[the RPA on the bulk modulus (on r²SCAN's orbitals)] SrBiO3 [P21/c]: RPA bulk modulus = 121.9 GPa
[the RPA on the bulk modulus (on r²SCAN's orbitals)] Zn4TcZr5 [P4/mmm, tetragonal]: RPA bulk modulus = 124.9 GPa
[the RPA on the bulk modulus (on r²SCAN's orbitals)] NiSn [P63/mmc]: RPA bulk modulus = 122 GPa
[the RPA on the bulk modulus (on r²SCAN's orbitals)] BaRh2Cu [R-3m]: RPA bulk modulus = 102 GPa
[the RPA on the bulk modulus (on r²SCAN's orbitals)] CuLaOS [P4/nmm, tetragonal]: RPA bulk modulus = 93.9 GPa
[the RPA on the bulk modulus (on r²SCAN's orbitals)] Cu2Si [P-62m]: RPA bulk modulus = 138.9 GPa
[the RPA on the bulk modulus (on r²SCAN's orbitals)] GaHf3C [Cmcm, orthorhombic]: RPA bulk modulus = 160 GPa
[the RPA on the bulk modulus (on r²SCAN's orbitals)] AlCdCuTe3 [Cm, monoclinic]: RPA bulk modulus = 53.2 GPa
[the RPA on the bulk modulus (on r²SCAN's orbitals)] Sr3AsP2 [P-62m, hexagonal]: RPA bulk modulus = 46 GPa
[the RPA on the bulk modulus (on r²SCAN's orbitals)] icosahedral boron arsenide (B6As): RPA bulk modulus = 191 GPa [expt.: bulk modulus 150 GPa (powder, 300 K, synchrotron X-ray diffraction in a diamond anvil cell)]
[the RPA on the bulk modulus (on r²SCAN's orbitals)] chalcopyrite AlAgTe2: RPA bulk modulus = 49 GPa
[the RPA on the bulk modulus (on r²SCAN's orbitals)] Al2ZrGe [I-4m2, tetragonal]: RPA bulk modulus = 107.4 GPa
[the RPA on the bulk modulus (on r²SCAN's orbitals)] Sr2OTe [P4/nmm, tetragonal]: RPA bulk modulus = 50 GPa
[the RPA on the bulk modulus (on r²SCAN's orbitals)] AlIn2Sb3 [Imm2, orthorhombic]: RPA bulk modulus = 50.5 GPa
[the RPA on the bulk modulus (on r²SCAN's orbitals)] c-BP: RPA bulk modulus = 171.2 GPa [expt.: bulk modulus 172 GPa]
[the RPA on the bulk modulus (on r²SCAN's orbitals)] NiYP2 [I-4m2, tetragonal]: RPA bulk modulus = 125 GPa
[the RPA on the bulk modulus (on r²SCAN's orbitals)] Sc2Au2Sn [P4/mbm]: RPA bulk modulus = 110.3 GPa
[the RPA on the bulk modulus (on r²SCAN's orbitals)] Ni12NbSb3 [P4/mmm, tetragonal]: RPA bulk modulus = 181 GPa
[the RPA on the bulk modulus (on r²SCAN's orbitals)] Ga2Ta3 [P4/mbm, tetragonal]: RPA bulk modulus = 197 GPa
[the RPA on the bulk modulus (on r²SCAN's orbitals)] Al2SiTe [I-42d, tetragonal]: RPA bulk modulus = 59.3 GPa
[the RPA on the bulk modulus (on r²SCAN's orbitals)] Co2HfSi2 [I4/mmm, tetragonal]: RPA bulk modulus = 192 GPa
[the RPA on the bulk modulus (on r²SCAN's orbitals)] V4AlC3 MAX phase [P63/mmc]: RPA bulk modulus = 221 GPa
[the RPA on the bulk modulus (on r²SCAN's orbitals)] Bi2Ag2La [Cmcm, orthorhombic]: RPA bulk modulus = 67.2 GPa
[the RPA on the bulk modulus (on r²SCAN's orbitals)] InRbBr2 [R-3m, rhombohedral]: RPA bulk modulus = 18 GPa